With DFT (PBEsol), we obtain for AlY (space group Cmcm) a cell length a of 3.745 Å, a lattice constant b of 11.55 Å, a lattice parameter c of 4.414 Å, a crystallographic density Dx of 4.033 g/cm^3 and an average nearest-neighbor distance of 2.883 Å. Measurements on AlY (Cmcm) find a = 3.884, b = 11.522, c = 4.385 Å (on the paper's own axes) and a density of 3.921 g/cm³ (X-ray density).
Calculations on Sn₃SSe₅ (space group P3m1) (lattice parameters set to Pt₃SSe₅ values) with optPBE-vdW yield a density of electronic states g(E) within roughly 0.2 eV on either side of the Fermi level of 0.117 states/eV per atom.
With GW (G0W0@PBEsol), we obtain for fluorite-type NiSi₂ a calculated bandgap of 0.00 eV.
With SOGGA, we obtain for SnTiS₄ (space group P222₁) an average volume per atom of 24.7 Å3/atom.
Calculations on Ga₂Ag₄ZrSc (space group P-6m2) with MACE-MPA-0 (machine-learned potential) yield a lowest q = 0 optical phonon frequency ν_opt (minus sign if imaginary) of 35.84 cm⁻¹.
Calculations on NiCu2Ag2 (space group Cm) with SCAN yield a calculated bandgap of 0.00 eV.
With r2SCAN+D3(BJ), we obtain for V₂Sr₂O₇ (space group C2/m) an average volume per atom of 16.2 Å3/atom. In the lab, V2Sr2O7 (P41) shows a volume of 14.50 Å³/atom (diffraction).
Calculations on Ni₂La₂AsP (space group Amm2) with MACE-MPA-0 (machine-learned potential) yield an average volume per atom of 20.0 Å3/atom.